Calculated properties

Task: estimate the LAK result for Hf4N5Zr (No. 139).
Answer: density of states within about 0.2 eV of the Fermi energy 0.295 states/eV per atom

Task: estimate the LAK result for Pb2ZrTiO6 (Pmm2) (remark: doubtful).
Answer: m_e* 1.28 m0

Q: What does rigid-ion Morse (force field) give for O6SnSr2Zr (No. 87)?
A: The V/N is 13.7 Å3/atom.

Task: estimate the r2SCAN meta-GGA result for PdS6Sb2 (No. 12).
Answer: density of states within about 0.2 eV of the Fermi energy 0.278 states/eV per atom

Q: What does SCAN give for Al2CaSi2 (No. 164)?
A: The density of states within about 0.2 eV of the Fermi energy is 0.093 states/eV per atom.

Task: estimate the PBE+D3(BJ) result for I6PbSn (No. 146) ([1-100], [0001] shear strain component = +0.75%) (remark: doubtful: the k-points may have missed a band edge, or a crossing of bands).
Answer: calculated bandgap 0.64 eV

Q: What does PET-OMAD-S (machine-learned potential) give for Hg5SeTe4 (No. 160)?
A: The V/N is 33.5 Å3/atom.

Q: What does PET-OMAD-S (machine-learned potential) give for BiGaITl (No. 186)?
A: The elastic stiffness coefficient c44 is 8.01 GPa.

Q: What does MACE-MPA-0 (machine-learned potential) give for Sn3SSe2 (P-3m1)?
A: The elastic stiffness coefficient c44 is 33.30 GPa, the ν_VRH is 0.326, the longitudinal sound speed in the polycrystalline material is 3.678 km/s, the transverse sound velocity v_t of the polycrystalline aggregate is 1.870 km/s and the Debye temperature (elastic) is 208.4 K.

Task: estimate the PBE+D3 result for GaLaO4Sr (No. 107) (biaxial ε_∥ = -1.5%, (110) plane).
Answer: calculated bandgap 3.36 eV

Q: What does rev-vdW-DF2 give for ReS3Se3Sn2 (No. 156)?
A: The density of states within about 0.2 eV of the Fermi energy is 0.415 states/eV per atom.

Task: estimate the PET-MAD-S 1.6 (machine-learned potential) result for W2MoGe3Si3 (I4mm) (remark: without LO-TO splitting).
Answer: highest optical phonon frequency at Γ 424 cm-1

Task: estimate the PBE+D3(BJ) result for In3SSe2 (No. 8) (biaxial ε_∥ = +3%, (001) plane).
Answer: V/N 29.3 Å3/atom

When Pt (Fm-3m) is measured, the bulk modulus is 278.3 GPa (fcc).
Q: What does revTPSS give for Pt?
A: The bulk modulus is 291 GPa.

Task: estimate the vdW-DF-cx result for CuO2Pb (No. 99) (remark: doubtful: it relaxed to a cell whose proportions differ from the given one's by over 8%).
Answer: calculated bandgap 0.00 eV

Q: What does DFT (PBE) give for AlAs2In3P2 (No. 25)?
A: The longest In–X distance (X = first-shell neighbor) is 2.650 angstrom.

Task: estimate the PET-MAD-S 1.6 (machine-learned potential) result for Si8TaW3 (No. 12).
Answer: bulk modulus 188 GPa

Task: estimate the DFT (PBEsol) result for BiNa2NbO6 (No. 146) (with the lattice vectors of Na2TaNbO6).
Answer: static dielectric constant 45.0

Task: estimate the TPSS result for Mg4S9Ta2 (No. 165).
Answer: formation energy from the elements -1.18 eV per atom

Q: What does PET-MAD-S 1.6 (machine-learned potential) give for Ge3Rh2Zn (No. 42)?
A: The wavenumber of the lowest-lying optical phonon at the Brillouin zone centre (negative if imaginary) is 66.06 cm-1.

Q: What does optB88-vdW give for MnBi2Se4 (R-3m)?
A: The V/N is 27.3 Å3/atom.

Task: estimate the DFT (PBE) result for CGeSi3 (No. 160) (biaxial ε_∥ = +3.6%, (0001) plane).
Answer: V/N 18.0 Å3/atom

Task: estimate the PBE+D3(BJ) result for In3NSb2 (No. 71) (under 1.5 GPa).
Answer: longest In–X distance (X = first-shell neighbor) 2.690 angstrom and ΔV/V -2.733 %

Task: estimate the PET-MAD-S 1.6 (machine-learned potential) result for AlCNbTi (No. 187) (ε_[0001] = +2%, uniaxial).
Answer: V/N 14.3 Å3/atom

Task: estimate the DFT-LDA result for a two-dimensional crystal of MoS4W (-2% equibiaxial in-plane strain).
Answer: strain energy 13.46 meV atom⁻¹ and average in-plane stress σ_2D (+ tensile, − compressive) -4.018 N/m

Q: What does r2SCAN meta-GGA give for HgGaSn2O6 (R3) (remark: doubtful: it includes the strain energy of another functional's geometry)?
A: The formation energy from the elements is -1.47 eV per atom.

Q: What does DFT-LDA give for Al3AsP2 (No. 156)?
A: The hole eff. mass (directional harmonic avg.) is 0.306 m0, the G_Hill is 44.92 GPa, the modulus of elasticity (Hill average) is 114.5 GPa, the elastic stiffness coefficient c11 is 153.6 GPa and the elastic stiffness coefficient c12 is 54.96 GPa.

In experiments on unstrained FeNi (P4/mmm), the volume is 11.49 Å³/atom (diffraction).
Q: What does DFT (PBEsol) give for FeNi (No. 69) (ε_[100] = +2%, uniaxial)?
A: The V/N is 10.9 Å3/atom.

Task: estimate the PET-OMAD-S (machine-learned potential) result for InPPt2 (No. 31) (ε_[001] = -1%, uniaxial).
Answer: V/N 16.8 Å3/atom

Q: What does rSCAN give for a two-dimensional crystal of Cl3In (with the lattice vectors of InBr3)?
A: The calculated bandgap is 4.03 eV.

Experimentally, unstrained Fe4LaP12 (Im-3) has a volume of 14.13 Å³/atom (diffraction).
Task: estimate the DFT (PBEsol) result for filled skutterudite Fe4LaP12 (biaxial ε_∥ = +1.5%, (001) plane).
Answer: V/N 14.0 Å3/atom

Task: estimate the DFT (PBEsol) result for Sr2MnTeO6 (I4/m).
Answer: formation energy from the elements -2.13 eV per atom